{"formula": "cubic TaNi2In", "sg": "Fm-3m", "xc": "MACE-MPA-0 (machine-learned potential)", "remark": "without LO-TO splitting", "highest phonon wavenumber at q = 0 (without LO–TO splitting) [cm-1]": 179}
{"formula": "orthorhombic ordered Cd0.75Zn0.25Te", "sg": "Amm2", "case": "-1.5% uniaxial strain along [100]", "xc": "bond-order (force field)", "remark": "without LO-TO splitting", "highest phonon wavenumber at q = 0 (without LO–TO splitting) [cm-1]": 225}
{"formula": "rhombohedral PdRuF6", "sg": "R-3", "case": "-0.5% biaxial strain in the (0001) plane", "xc": "SevenNet-0 (machine-learned potential)", "remark": "without LO-TO splitting", "highest phonon wavenumber at q = 0 (without LO–TO splitting) [cm-1]": 500}
{"formula": "CoInSi", "sg": "P21/m", "case": "+3% biaxial strain in the (010) plane", "xc": "PET-OMat-S (machine-learned potential)", "remark": "without LO-TO splitting", "highest phonon wavenumber at q = 0 (without LO–TO splitting) [cm-1]": 388}
{"formula": "B20 RuGe", "case": "+2% uniaxial strain along [111]", "xc": "r2SCAN", "remark": "without LO-TO splitting", "highest phonon wavenumber at q = 0 (without LO–TO splitting) [cm-1]": 299}
{"formula": "trigonal Hf2WSe2Te4", "sg": "P3m1", "xc": "r2SCAN+rVV10", "remark": "without LO-TO splitting", "highest phonon wavenumber at q = 0 (without LO–TO splitting) [cm-1]": 229}
{"formula": "ScF3", "sg": "Pm-3m", "experimental value": "highest zone-centre phonon 520 cm⁻¹ (powder, infrared absorption band)", "xc": "LDA", "remark": "without LO-TO splitting", "highest phonon wavenumber at q = 0 (without LO–TO splitting) [cm-1]": 488}
{"formula": "FeCoAl2", "sg": "Fm-3m", "case": "at 15 GPa", "xc": "PBEsol", "remark": "without LO-TO splitting", "highest phonon wavenumber at q = 0 (without LO–TO splitting) [cm-1]": 411}
{"formula": "tetragonal perovskite barium titanium oxide", "case": "-2.4% biaxial strain in the (110) plane", "experimental value": "unstrained BaTiO3 (tetragonal perovskite, P4mm): highest zone-centre phonon 520 cm⁻¹ (powder, 300 K, Raman spectroscopy)", "xc": "SOGGA", "remark": "without LO-TO splitting", "highest phonon wavenumber at q = 0 (without LO–TO splitting) [cm-1]": 505}
{"formula": "tetragonal In2P3N5", "sg": "I-4m2", "case": "at 2 GPa", "xc": "HSE06", "remark": "without LO-TO splitting", "highest phonon wavenumber at q = 0 (without LO–TO splitting) [cm-1]": 532}
{"formula": "Sc4AsSe3", "sg": "Cmmm", "xc": "PET-OMat-S (machine-learned potential)", "remark": "without LO-TO splitting", "highest phonon wavenumber at q = 0 (without LO–TO splitting) [cm-1]": 251}
{"formula": "orthorhombic NbAu5", "sg": "Cmmm", "case": "-1.6% uniaxial strain along [001]", "xc": "MACE-MPA-0 (machine-learned potential)", "remark": "doubtful: it relaxed to a cell whose proportions differ from the given one's by over 8%; without LO-TO splitting", "highest phonon wavenumber at q = 0 (without LO–TO splitting) [cm-1]": 146}
{"formula": "B2Al4N3As3", "sg": "P3m1", "xc": "PET-MAD-S 1.6 (machine-learned potential)", "remark": "without LO-TO splitting", "highest phonon wavenumber at q = 0 (without LO–TO splitting) [cm-1]": 1006}
{"formula": "Ag8Al", "sg": "I4/mmm", "xc": "EAM (force field)", "remark": "without LO-TO splitting", "highest phonon wavenumber at q = 0 (without LO–TO splitting) [cm-1]": 215}
{"formula": "rhombohedral Cd2HgMg2S5", "sg": "R3m", "xc": "MACE-MPA-0 (machine-learned potential)", "remark": "without LO-TO splitting", "highest phonon wavenumber at q = 0 (without LO–TO splitting) [cm-1]": 360}
{"formula": "trigonal Pb2Zn2S3Se", "sg": "P3m1", "xc": "LDA", "remark": "without LO-TO splitting", "highest phonon wavenumber at q = 0 (without LO–TO splitting) [cm-1]": 338}
{"formula": "hexagonal gallium sesquisulfide", "sg": "P6_1", "experimental value": "Ga2S3 (Cc): highest zone-centre phonon 407 cm⁻¹ (powder, Raman scattering)", "xc": "PBEsol", "remark": "without LO-TO splitting", "highest phonon wavenumber at q = 0 (without LO–TO splitting) [cm-1]": 394}
{"formula": "orthorhombic In4S4TeSe", "sg": "Imm2", "xc": "MACE-MPA-0+D3(BJ) (machine-learned potential)", "remark": "without LO-TO splitting", "highest phonon wavenumber at q = 0 (without LO–TO splitting) [cm-1]": 339}
{"formula": "KIF2", "sg": "P63/mmc", "case": "-1.5% biaxial strain in the (10-10) plane", "xc": "HSEsol", "remark": "without LO-TO splitting", "highest phonon wavenumber at q = 0 (without LO–TO splitting) [cm-1]": 494}
{"formula": "orthorhombic PdNiAuIn", "sg": "Pmmm", "case": "-1% biaxial strain in the (001) plane", "xc": "r2SCAN", "remark": "without LO-TO splitting", "highest phonon wavenumber at q = 0 (without LO–TO splitting) [cm-1]": 203}
{"formula": "IrGa2", "sg": "Fm-3m", "xc": "PBEsol", "remark": "without LO-TO splitting", "highest phonon wavenumber at q = 0 (without LO–TO splitting) [cm-1]": 189}
{"formula": "β-cristobalite silicon dioxide", "sg": "I-42d", "experimental value": "SiO2 (P42/mnm): highest zone-centre phonon 966.2 cm⁻¹ (Raman)", "xc": "PBEsol", "remark": "without LO-TO splitting", "highest phonon wavenumber at q = 0 (without LO–TO splitting) [cm-1]": 1105}
{"formula": "rhombohedral Cs2SN2", "sg": "R-3m", "xc": "LDA", "remark": "without LO-TO splitting", "highest phonon wavenumber at q = 0 (without LO–TO splitting) [cm-1]": 2259}
{"formula": "rhombohedral ordered InSe0.75S0.25", "sg": "R3m", "case": "+1% biaxial strain in the (0001) plane", "xc": "rVV10", "remark": "without LO-TO splitting", "highest phonon wavenumber at q = 0 (without LO–TO splitting) [cm-1]": 239}
{"formula": "PtS2Cl2", "sg": "C2/m", "case": "+2.4% uniaxial strain along [010]", "xc": "vdW-DF-cx", "remark": "without LO-TO splitting", "highest phonon wavenumber at q = 0 (without LO–TO splitting) [cm-1]": 439}
{"formula": "rhombohedral ordered Sc0.5In0.5N", "sg": "R-3m", "case": "at 8 GPa", "xc": "PBEsol", "remark": "without LO-TO splitting", "highest phonon wavenumber at q = 0 (without LO–TO splitting) [cm-1]": 611}
{"formula": "rhombohedral LuScB2O6", "sg": "R-3", "xc": "HSE06", "remark": "without LO-TO splitting", "highest phonon wavenumber at q = 0 (without LO–TO splitting) [cm-1]": 1266}
{"formula": "trigonal ordered InP0.25Sb0.75", "sg": "P3m1", "xc": "PBEsol", "remark": "without LO-TO splitting", "highest phonon wavenumber at q = 0 (without LO–TO splitting) [cm-1]": 291}
{"formula": "tetragonal Nb3Pd2", "sg": "I4/mmm", "case": "+3% biaxial strain in the (001) plane", "xc": "PET-OMat-S (machine-learned potential)", "remark": "without LO-TO splitting", "highest phonon wavenumber at q = 0 (without LO–TO splitting) [cm-1]": 212}
{"formula": "trigonal Zr3C2", "sg": "P-3m1", "case": "+1.5% biaxial strain in the (11-20) plane", "xc": "PET-MAD-S 1.6 (machine-learned potential)", "remark": "without LO-TO splitting", "highest phonon wavenumber at q = 0 (without LO–TO splitting) [cm-1]": 569}
{"formula": "orthorhombic In2GaAs3", "sg": "Cmc2_1", "xc": "r2SCAN", "remark": "without LO-TO splitting", "highest phonon wavenumber at q = 0 (without LO–TO splitting) [cm-1]": 253}
{"formula": "orthorhombic titanium(IV) nitride", "sg": "Pnma", "xc": "PET-OMat-S (machine-learned potential)", "remark": "without LO-TO splitting", "highest phonon wavenumber at q = 0 (without LO–TO splitting) [cm-1]": 762}